DFT results

At the r2SCAN meta-GGA level, Sc2Pt4Al3 (#64) shows a crystal density of 10.62 g/cc, an energy relative to competing phases of 31 meV per atom, an E_coh per atom of 5.82 eV per atom and a DOS at the Fermi level of 0.41 per eV per atom.

According to r2SCAN meta-GGA, Ca4SiO6 (#167) has a κph,a (300 K, r2SCAN BTE) of 5.53 W m-1 K-1, a κL along b at 300 K (r2SCAN, phonon BTE) of 5.53 W m-1 K-1, a κph ∥ c (300 K, BTE, r2SCAN) of 7.52 W m-1 K-1, a κ-weighted median phonon MFP (r2SCAN, BTE, 300 K) of 21.2 nm, a lattice contribution to the thermal conductivity at 300 K (directional average, single isotope per element, r2SCAN + BTE) of 6.24 W m-1 K-1 and a r2SCAN BTE 4ph share of heat-carrying phonon scattering at T = 300 K of 5.5 %.

At the r2SCAN+rVV10 level, ZrTe4 (#124) shows a κ-weighted median phonon MFP (r2SCAN, BTE, 300 K) of 55.6 nm and a r2SCAN BTE 4ph share of heat-carrying phonon scattering at T = 300 K of 3.5 %.

According to r2SCAN meta-GGA, Al8SiO14 (#8) has a total magnetic moment per atom of 0.00 Bohr magnetons per atom.

At the r2SCAN+U level, CaNiAs2O7 (#2) shows a crystal density of 4.52 g/cc and an energy relative to competing phases of 70 meV per atom.

At the r2SCAN meta-GGA level, Sc4SeS5 (#12) shows a K0 of 57 GPa.

At the r2SCAN meta-GGA level, chalcopyrite AuInSe2 shows a crystal density of 7.05 g/cc, an energy relative to competing phases of 96 meV per atom, an E_coh per atom of 3.10 eV per atom and a DOS at the Fermi level of 0.01 per eV per atom.

At the r2SCAN meta-GGA level, TiVN2 (#166) shows a K0 of 270 GPa.

At the r2SCAN meta-GGA level, Mg2HgSe3 (#36) shows a K0 of 49 GPa.

According to r2SCAN, harmonic, NaBa3Ti5Ta3O21 (#36) (element: Ti) has a softest optical mode frequency at the Γ point (r2SCAN, negative for an unstable mode) of 31 1/cm, a maximum Γ-point phonon frequency ω_max (r²SCAN, no non-analytic term correction) of 913 1/cm, a r2SCAN frequency of the softest cell-doubling mode (imaginary shown as negative) of 39 1/cm, a phonon ω_min (r2SCAN, negative if imaginary, else 0) of 0 1/cm, an upper limit of the r2SCAN phonon spectrum of 913 1/cm and an average phonon frequency (r2SCAN) of 345 1/cm.

At the r2SCAN meta-GGA level, Ti5ZnGa3 (#193) shows a current spin polarization P (majority minus minority) of 0.00 %, a smallest unscreened plasma frequency for any polarisation direction of 1.35 eV, an ωp (maximum over directions) of 2.84 eV, a ρλ of 26.7 10⁻¹⁶ Ω m², a (ρλ)_min (best transport axis) of 14.2 10⁻¹⁶ Ω m² and a resistivity × electron MFP, worst axis of 48.0 10⁻¹⁶ Ω m².

According to r2SCAN meta-GGA, Ag2CdSiSe3S (Pmn21) has a K0 of 54 GPa.

According to HSE06 hybrid DFT, MgZnSeS (#156) has a theoretical band-gap energy of 2.83 eV.

Experiment gives Al0.5Ga1.5O3 (alloy, monoclinic beta, C2/m) a band gap of 5.15 eV (film, XPS energy loss onset). According to HSE06 hybrid DFT, Ga3AlO6 (#2) has a theoretical direct gap Eg^dir of 4.66 eV, a crystal density of 5.42 g/cc and an energy relative to competing phases of 2 meV per atom.

At the r2SCAN+rVV10 level, Pb2B2O5 (#1) shows a min. optical phonon freq. (Γ point) of 43 1/cm and a wavenumber of the highest vibrational mode at the Brillouin zone center with TO–LO splitting of 1389 1/cm.

At the r2SCAN meta-GGA level, a (11-20) slab of sudburyite (PdSb) (#194) shows an electron work function of 4.75 eV.